monoclinic GeP in C2/m by rev-vdW-DF2 → ΔEf -0.01 eV/atom; vs measured: formation enthalpy = -25.12 kJ/mol (298 K, dissociation pressure)
O5 P1 Ti1 Tl1 in Pna21 by DFT-HSE06 → calculated band gap 4.10 eV
tetragonal BiOBr by r2SCAN+D3 → ΔEf -1.27 eV/atom; vs measured: formation enthalpy = -297 kJ/mol
orthorhombic Ag2CrO4 by vdW-DF-cx → unit-cell edge length a 9.915 Å, unit-cell parameter b 6.907 Å, c lattice constant 5.508 Å; vs measured: a = 10.063, b = 7.029, c = 5.54 Å (on the paper's own axes)
haydeeite (Cu3Mg(OH)6Cl2) by revTPSS → net magnetic moment μ 0.17 Bohr magnetons per atom
S3 Ti1 in P21/m by r2SCANh → unit-cell edge length a 5.028 Å, unit-cell parameter b 3.409 Å, c lattice constant 9.038 Å, unit cell parameter beta 97.49 deg; vs measured: a = 4.948, b = 3.379, c = 8.748 Å (single crystal, single-crystal X-ray diffraction, on the paper's own axes)
sphalerite ZnTe by PET-MAD, Reuss's bound at 300 K, on a structure that the potential relaxed and DFT didn't → bulk modulus 46 GPa; vs measured: bulk modulus = 51 GPa (cubic ZnS type, mean cation polyhedral modulus, equals crystal's by symmetry)
alpha-BiNbO4 by PBE0 → calculated smallest valence-to-conduction band separation at the same k-point 5.25 eV; vs measured: BiNbO4 (P-1): band gap = 3.36 eV (powder, diffuse reflectance)
NiNb2O6 in Pbcn by BLYP → unit-cell edge length a 14.255 Å, unit-cell parameter b 5.823 Å, c lattice constant 5.112 Å; vs measured: a = 14.032, b = 5.687, c = 5.033 Å (diffraction, on the paper's own axes)
La3CuO2S3 in Pnma, on the r2SCAN structure by B3LYP → calculated smallest valence-to-conduction band separation at the same k-point 2.32 eV
Bi2 Cl8 Hg3 S2 in C2/m by HSEsol → calculated smallest valence-to-conduction band separation at the same k-point 4.07 eV; vs measured: optical gap = 3.26 eV (at an unstated temperature, by optical measurement)
C15 HoRh2 by DFT-PBE → ΔEf -0.75 eV/atom
A15 Zr3Au by DFT (LDA) → unit-cell edge length a 5.401 Å; vs measured: a = 5.482 Å (A15)
monoclinic Li2ZrO3 in C2/c by revPBE → unit-cell edge length a 5.560 Å, unit-cell parameter b 9.117 Å, c lattice constant 5.521 Å, unit cell parameter beta 113.66 deg; vs measured: a = 5.422, b = 9.022, c = 5.419 Å (neutron powder diffraction, on the paper's own axes)
AgAuTe4 in P2/c by BEEF-vdW, Reuss's bound, as under hydrostatic pressure → bulk modulus 25 GPa; vs measured: bulk modulus = 41.1 GPa (low-pressure monoclinic P2/c, single crystal, 300 K, high-pressure XRD)
B1 RbH by MS2 → ΔEf -0.25 eV/atom; vs measured: formation enthalpy = -12 kcal/mol (rock-salt, 298 K)
zhangpeishanite (BaClF) by optB88-vdW → mean atomic volume 23.2 A^3/atom; vs measured: volume = 23.25 Å³/atom (diffraction)
alpha-NaVO3 by DFT-PBE → ΔEf -2.33 eV/atom; vs measured: formation enthalpy = -2.3751 eV/atom (298 K)
α-Al2O3 in R-3c by B3LYP → bulk modulus 248 GPa; vs measured: bulk modulus = 254 GPa
Cl3 Sc1 in R-3 by HSE06+D3 → mean atomic volume 25.1 A^3/atom; vs measured: volume = 26.11 Å³/atom (293 K, diffraction)
Cd1 Cs1 In1 Te3 in C2/c by r2SCANh → mean atomic volume 41.1 A^3/atom; vs measured: volume = 39.58 Å³/atom (293 K, diffraction)
powellite (CaMoO4) by DFT-r2SCAN → calculated smallest valence-to-conduction band separation at the same k-point 3.80 eV; vs measured: band gap = 4.76 eV (single crystal, optical absorption edge)
Br2 La1 S2 Sb1 in P21/c by r2SCANh → calculated smallest valence-to-conduction band separation at the same k-point 3.16 eV
Mn15Si26 in I-42d by r2SCAN+D4 → unit-cell edge length a 5.432 Å, c lattice constant 64.092 Å; vs measured: a = 5.525 Å (298 K)